DFT results

According to DFT-HSE06, a (001) film of Pd3AuSn (about 9 Å thick (on the ordered crystal's own axes), with In for the outermost Sn) has a calculated bandgap of 0.00 eV.
At the mBEEF level, Mo2SSeTe2 (space group C2/m, monoclinic) shows a calculated bandgap of 0.56 eV.
At the DFT-r2SCAN level, calcium aluminum silicon nitride(100) (space group P2_1, monoclinic) (4.9 Å thick film) shows a calculated bandgap of 2.35 eV. In the lab, bulk CaAlSiN3 (Cmc21) shows an optical gap of 5.3 eV (powder, absorption edge, approximate, diffuse reflection).
At the DFT-HSE06 level, the (11-20) surface of RbGeSbBr6 (space group P312) (10.8 Å film) shows a calculated bandgap of 3.07 eV.
According to DFT-HSE06, Ti5Re2Mo (space group Pmm2, orthorhombic) has a calculated bandgap of 0.00 eV.
According to DFT-HSE06, a (100) slab of Sc3SiN (film thickness ~9 Å, plane indexed on the ordered lattice, Ga replacing the outermost Sc atoms) has a calculated bandgap of 0.00 eV.
At the r2SCAN+SOC level, MgLaPd2Zn(100) (space group I-4m2, tetragonal) (6.0 Å thick film) shows a calculated bandgap of 0.00 eV.
According to MS0, Sr2AgGa (space group Amm2, orthorhombic) has a calculated bandgap of 0.00 eV.
According to HSE06+D3(BJ), an isolated sheet of Au2SbF8 (space group C2/m, monoclinic) (layer count 2) has a calculated bandgap of 0.00 eV.
At the HSEsol level, SrRhGa3(100) (space group I4mm, tetragonal) (6.5 Å thick film) shows a calculated bandgap of 0.00 eV.
At the DFT-HSE06 level, CoPdNi2(100) (space group I-4m2, tetragonal) (3.6 Å thick film) shows a calculated bandgap of 0.00 eV.
At the GW (G0W0 from r2SCAN) level, an isolated sheet of GeBiTe3 (space group P-31m, trigonal) (1 ML) shows a calculated bandgap of 2.14 eV.
According to HSE12, a (110) slab of KNa2P (film thickness ~8 Å, plane indexed on the ordered lattice, Ag replacing the outermost Na atoms) has a calculated bandgap of 0.00 eV.
According to DFT-r2SCAN, Eu2PBr (space group R-3m) has a calculated bandgap of 0.00 eV.
According to DFT-HSE06, ScNbRuRh(110) (space group F-43m, cubic) (11.2 Å thick film) has a calculated bandgap of 0.00 eV.
According to HSE06+D3(BJ), an isolated sheet of InSb2Se (space group R3m, rhombohedral) (1 ML) has a calculated bandgap of 0.00 eV.
At the HSE12 level, Ti2MoGe2(100) (space group P4/mbm, tetragonal) (13.2 Å thick film) shows a calculated bandgap of 0.00 eV.
At the HISS level, GdO2(010) (space group C2/m, monoclinic) (3.9 Å thick film) shows a calculated bandgap of 5.20 eV.
According to DFT-PBEsol, Ni2PtAgCu4 (space group Pmm2, orthorhombic) has a calculated bandgap of 0.00 eV.
At the DFT-HSE06 level, InGa4AsSb4(010) (space group Cm, monoclinic) (4.3 Å thick film) shows a calculated bandgap of 1.62 eV.
According to DFT-PBEsol, SrCaPd2P2 (space group Pmm2, orthorhombic) has a calculated bandgap of 0.00 eV.
According to DFT-PBEsol, TiRu2Si(110) (space group Fm-3m, cubic) (18.9 Å thick film) has a calculated bandgap of 0.00 eV. Measurements on bulk TiRu2Si (Fm-3m) find a band gap of 0.24 eV (polycrystal).
According to CAM-B3LYP, Sr6Ca6SnSi5 (space group P-6, hexagonal) has a calculated bandgap of 3.34 eV.
According to DFT-HSE06, Sr2Pt2Al3(100) (space group C2/m, monoclinic) (9.7 Å thick film) has a calculated bandgap of 0.00 eV.